DFT results

Ti2TaNbSi8 [Cm], neutral Si vacancy (site 5 of 6), 24-atom cell
functional: LDA
density of states within about 0.4 eV of the Fermi level: 0.305 states/eV per atom

Cd3S2Se [#156]
functional: r2SCAN+rVV10
calculated widest gap near the Fermi level: 1.037 eV
calculated gap between filled and empty levels: 1.037 eV

NiClBr [#160], atomically thin sheet, 1 layer
functional: LDA+U
net magnetic moment: 0.7 μB/atom

ordered WS1.5Se0.5 [#156], neutral tungsten monovacancy (V_W) (next to 6 S), 24-atom cell
functional: rev-vdW-DF2
mean outward shift of the defect site's first shell of neighbours: 0.019 Å
largest shift of a host atom: 0.086 Å

SnTiS4 [#74], (1 1 0) slab, 12.5 Å film
functional: HSE
electron affinity: 5.3 eV

MgZn2O3 [P63mc], Ga substituting for Zn (site 2 of 2), 1 in 12
functional: GGA-PBE
remark: doubtful
calculated widest gap near the Fermi level: 0.788 eV
lab value: MgZn2O3 (alloy, P63mc): band gap 3.99 eV (film, optical transmission)

WNi [#123], (1 1 0) slab, 7.5 Å film
functional: GGA-PBE
density of states within about 0.2 eV of the Fermi level: 0.913 states/eV per atom

Mo2WC3 [#8], (0 1 0) slab, 8.7 Å film
functional: r²SCAN
surface energy: 3.7 J/m2

BiSb3Se4Te2 [#6], atomically thin sheet, 2 layers
functional: PBE+D3(BJ)
mean electron effective mass: 0.10 m_e

Al5Sb4As [I-4]
functional: MACE-MPA-0 (machine-learned potential)
volume: 28 Å³/atom

MoGe [#198], (0 0 1) slab, 7.4 Å film
functional: PET-OMAD-S (machine-learned potential)
surface energy: 2.0 J/m2

BaSr3O4 [Pm-3m]
functional: GGA-PBE
hole mass (harmonic mean over directions): 0.893 m_e
highest zone-centre vibration of the computed cell: 296.1 cm⁻¹
energy of mixing from BaO and SrO in the Fm-3m structure: 41.88 meV/atom

BAs (boron arsenide) [#42], atomically thin sheet, 3 layers
functional: HSE
calculated smallest direct gap: 0.930 eV
lab value: bulk BAs (zinc blende, F-43m): smallest direct gap 4.12 eV (300 K, spectroscopic ellipsometry)

Ag, (11-20) film, about 7 Å thick, with Au for the outermost Ag
functional: GGA-PBE
calculated band gap: 0.0 eV

hübnerite (manganese tungstate)
functional: LAK
largest spin moment on one atom: 4.438 μB
lab value: ordered moment 4.6 μB (for Mn, at a low temperature, by neutron powder diffraction, on a polycrystal)

alpha-germanium selenide [#62], atomically thin sheet, 4 layers
functional: LDA
electron affinity: 4.0 eV
lab value: GeSe (Pnma): electron affinity 4.27 eV (ionisation energy less the band gap)